Simulation summary

PET-OMat-S (machine-learned potential) gives hexagonal MnSb a mean atomic volume of 20.1 Å^3/atom. Measurements on it find a volume of 21.26 Å³/atom (diffraction).
DFT-r2SCAN gives orthorhombic BaAg2TiS4 (I222) a mean atomic volume of 24.2 Å^3/atom.